At the DFT (LDA) level, ordered RhCd<sub>0.5</sub>Hg<sub>1.5</sub> (Cmmm) shows a volume of 17 A^3/atom. According to hybrid DFT (HSE06), CuPbBi (F-43m) (3 GPa) has a volume of 25 A^3/atom. According to OFR2, ordered Ba<sub>0.5</sub>Sr<sub>0.5</sub>SnTe<sub>2</sub> (P2/m) has a volume of 35 A^3/atom. According to MS0, zinc-blende ZnSe has a volume of 23 A^3/atom. In experiments on it, the volume is 22.76 Å³/atom (diffraction). At the hybrid DFT (HSE06) level, Rb<sub>2</sub>KPdCl<sub>5</sub>F (Cm) shows a volume of 28 A^3/atom. According to hybrid DFT (HSE06), Ba<sub>2</sub>N<sub>2</sub>H (C2/c) ((001) biaxial strain, ε = +2%) has a volume of 21 A^3/atom. At the HISS+SOC level, HfNbC (R3m) shows a volume of 15 A^3/atom. At the MACE-MPA-0 (machine-learned potential) level, SrCO<sub>3</sub> (R3m) ((11-20) biaxial strain, ε = -1.5%) shows a volume of 13 A^3/atom. In experiments on unstrained SrCO3 (Pnma), the volume is 12.84 Å³/atom (diffraction). At the hybrid DFT (HSE06) level, ZrVSn (I4/mmm) shows a volume of 19 A^3/atom. At the hybrid DFT (HSE06) level, Cd3Se2Te (Imm2) shows a volume of 31 A^3/atom. At the MS-PBEl level, ScZrN (P-6m2) ((11-20) biaxial strain, ε = +1.5%) shows a volume of 16 A^3/atom. At the DFT (r2SCAN) level, Ti<sub>2</sub>Al (P6<sub>3</sub>/mmc) shows a volume of 16 A^3/atom. According to DFT (r2SCAN), MgHg<sub>2</sub>S<sub>3</sub> (Cmc2<sub>1</sub>) has a volume of 25 A^3/atom. According to vdW-DF-C09, LaNi<sub>2</sub>In (R-3m) has a volume of 19 A^3/atom. At the DFT (r2SCAN) level, Pt<sub>4</sub>Ge (Cmmm) shows a volume of 16 A^3/atom. At the hybrid DFT (HSE06) level, GaB<sub>3</sub>N<sub>4</sub> (P-43m) shows a volume of 7 A^3/atom. At the DFT-PBEsol level, WC-type ZrS (P-6m2) (-1% biaxial strain in the (10-10) plane) shows a volume of 17 A^3/atom. In experiments on unstrained ZrS (P4/nmm), the volume is 19.88 Å³/atom (diffraction). At the DFT (r2SCAN) level, ScAgO2 (P63/mmc) (at 12 GPa) shows a volume of 13 A^3/atom. At the DFT (r2SCAN) level, ordered FrCl<sub>0.25</sub>Br<sub>0.75</sub> (Pm-3m) shows a volume of 51 A^3/atom. According to MS-B86bl, HfTi5C3N3 (P4mm) has a volume of 10 A^3/atom. According to PET-MAD-S 1.6+D3(BJ) (machine-learned potential), Cs2GeF2Cl4 (I4/mmm) (at 4 GPa) has a volume of 23 A^3/atom. According to hybrid DFT (HSE06), WPtCd (P4/nmm) ((001) biaxial strain, ε = -3%) has a volume of 16 A^3/atom. At the DFT-PBEsol level, Ti<sub>2</sub>NiAl<sub>8</sub> (P4/mmm) shows a volume of 15 A^3/atom. According to DFT (r2SCAN), NaMoIn<sub>2</sub>F<sub>6</sub> (Fm-3m) has a volume of 16 A^3/atom. According to DFT-PBEsol, Cd<sub>3</sub>HgZn<sub>2</sub>Te<sub>6</sub> (P3m1) has a volume of 32 A^3/atom. According to DFT (r2SCAN), NiPtAl2 (P4/mmm) (+1.6% uniaxial strain along [001]) has a volume of 13 A^3/atom. At the hybrid DFT (HSE06) level, Ti<sub>2</sub>Al<sub>5</sub>Ag (Amm2) shows a volume of 16 A^3/atom. According to DFT (r2SCAN), Sc4Zn3CuSn4 (Imm2) has a volume of 20 A^3/atom. According to PET-MAD-S 1.6+D3(BJ) (machine-learned potential), Rb<sub>4</sub>AgH<sub>5</sub> (R-3m) has a volume of 21 A^3/atom. At the PET-OMat-S (machine-learned potential) level, CsCl-type VRu ((110) biaxial strain, ε = +1%) shows a volume of 14 A^3/atom. Experimentally, unstrained VRu (Pm-3m) has a volume of 13.37 Å³/atom (diffraction). At the optB88-vdW level, TaPt<sub>2</sub> (Immm) shows a volume of 16 A^3/atom. Measurements on TaPt2 (Cmcm) find a volume of 15.90 Å³/atom (diffraction). According to DFT-PBEsol, NaPtPS<sub>4</sub> (I4/mcm) has a volume of 23 A^3/atom.